Calculated properties

Calculations on CsBrF (I4/mmm) with HSE yield a lattice constant a of 4.350 Å, a c lattice constant of 20.06 Å, a density of 4.056 g cm⁻³ and an average nearest-neighbor distance ⟨dNN⟩ of 2.595 Å. Calculations on KAsF6 (R-3) (lattice fixed to that of KPF6) with r²SCAN yield a static εr of 5. With HSE, we obtain for Rb3ClI2 (Immm) a calculated energy band gap of 4.8 eV. With vdW-DF-C09, we obtain for NbReSeTe3 (P3m1) (remark: doubtful: a missing or small moment may come from starting with too little spin, or none) a max. atomic spin moment ms of 0.000 Bohr magnetons. With MS2, we obtain for indium phosphide (InP) (Fm-3m) (lattice fixed to that of ScP) a calculated energy band gap of 0.0 eV. Experimentally, unstrained InP (phase not stated) has a band gap of 1.34 eV (direct, optical). Calculations on intermetallic YScAu2Ga2 (C2/m) with OFR2 yield a N(E) within ~0.4 eV of EF of 0.450 states/eV per atom. With HSE, we obtain for intermetallic HfIr2Cu (I4/mmm) (lattice fixed to that of TaIr2Cu) a N(E) within ~0.2 eV of EF of 0.499 states/eV per atom and an average vF of 5.243 10⁵ m/s. Calculations on Ba2LaRuO6 (P-1) (at 16 GPa) with r²SCAN (remark: not the ground state) yield a max. atomic spin moment ms of 1.752 Bohr magnetons. Experiment gives Ba2LaRuO6 (P-1) at ambient pressure an ordered moment of 1.96 μB (powder, for Ru, neutron diffraction). Calculations on In4PAsSb2 (Pmm2) (+1% biaxial strain in the (001) plane) with HSE03 yield a calculated energy band gap of 0.2 eV. Calculations on Sn2S3Te (P-3m1) ((0001) in-plane biaxial strain of +1%) with DD-r2SCANH yield a calculated minimum direct energy gap of 1.436 eV. With r²SCAN, we obtain for sodium tin oxide (Na2SnO3) (C2/c) a lowest zone-center optical phonon frequency (negative if imaginary) of 112.9 1/cm, a mean electronic dielectric constant ε∞ of 2.893 and an orientationally averaged refractive index in the long-wavelength limit of 1.701. Calculations on rubidium cadmium yttrium fluoride (RbCdYF6) (P312) with r²SCAN yield a lattice constant a of 6.011 Å, a density of 3.704 g cm⁻³ and an average nearest-neighbor distance ⟨dNN⟩ of 2.262 Å. With Stillinger-Weber (force field), we obtain for Hg3ZnS2Te2 (Pmm2) a lowest zone-center optical phonon frequency (negative if imaginary) of 40.58 1/cm. Calculations on Au2AsPO8 (C2) with SevenNet-0 (machine-learned potential) yield an E_f of -1.0 eV per atom. With PET-OMat-S (machine-learned potential), we obtain for magnesium zinc selenide (MgZn3Se4) (R3m) a lowest zone-center optical phonon frequency (negative if imaginary) of 39.50 1/cm. Calculations on chalcopyrite CuGaSe2 (uniaxially strained by +1.6% along [100], zero transverse strain) with HSE yield an average nearest-neighbor distance ⟨dNN⟩ of 2.442 Å, a min. Se–1NN distance of 2.438 Å and a longest center-to-vertex distance in the Se coordination polyhedron of 2.454 Å. With rigid-ion Morse (force field), we obtain for barium magnesium oxide (BaMg2O3) (Immm) ((100) in-plane biaxial strain of +1.6%) a volume per atom of 13 A^3/atom. Calculations on AlSiTe (R-3m) with optB88-vdW yield an E_f of -0.3 eV per atom. With r2SCAN-L, we obtain for copper gallium iodide (CuGaI4) (I-4) (at a pressure of 1.5 GPa) a volume per atom of 34 A^3/atom. As measured, CuGaI4 (I-4) at ambient pressure has a volume of 35.91 Å³/atom (diffraction). With rVV10, we obtain for Zr2PtS3Se3 (P3m1) a GH of 25.23 GPa, a VRH Young's modulus of 62.75 GPa, a stiffness matrix element C11 of 129.2 GPa, a stiffness matrix element C12 of 32.42 GPa and a stiffness matrix element C13 of 16.00 GPa. With GGA-PBEsol, we obtain for BeCd3S2Se2 (R3m) a compression modulus of 60 GPa. With PET-OMat-S (machine-learned potential), we obtain for intermetallic Ag3Al (Imm2) a volume per atom of 17 A^3/atom. Calculations on rubidium palladium sulfide (Rb2PdS2) (Immm) (uniaxial [100] strain of +0.5%) with r²SCAN yield a longest center-to-vertex distance in the S coordination polyhedron of 2.394 Å and an average transverse strain of -0.129 %. With r²SCAN, we obtain for intermetallic CaYPt2 (P4/mmm) an electron-phonon resistivity at 300 K of 7 uOhm cm. With HSE, we obtain for CuAgZnGeS4 (I-4) a calculated energy band gap of 1.6 eV. With HSE, we obtain for strontium magnesium oxide (SrMgO2) (P3_121) (remark: doubtful) an orientationally averaged effective hole mass (harmonic average) of 3.154 mₑ. With HSE, we obtain for intermetallic Au3Cu (P4/mmm) a N(E) within ~0.2 eV of EF of 0.230 states/eV per atom and an average vF of 12.14 10⁵ m/s. With HSE, we obtain for Ta6CN5 (P-6m2) a calculated energy band gap of 0.0 eV. Calculations on tantalum phosphide (TaP) (P-62m) with optB86b-vdW yield a volume per atom of 18 A^3/atom. With PBEsol+DMFT, we obtain for intermetallic CoAl4 (I4/mmm) (applied [110]–[001] shear of +2.25%) a largest long-lived d-shell local moment in the paramagnetic state of 0.129 Bohr magnetons, a max. instantaneous d moment of 1.297 Bohr magnetons and a mass enhancement factor of 1.175. Calculations on zinc-blende GaSb (F-43m) (+3% biaxial strain in the (110) plane) with HSE (remark: doubtful: the result may have an error that comes from the set-up or the analysis) yield a calculated energy band gap of 0.3 eV. Experiment gives unstrained GaSb (sphalerite, F-43m) a band gap of 0.72 eV (at Γ). Calculations on rutile MoO2 (P42/mnm) with r²SCAN yield a N(E) within ~0.2 eV of EF of 0.208 states/eV per atom, a near-EF spin polarization of 100 % and a max. atomic spin moment ms of 1.365 Bohr magnetons.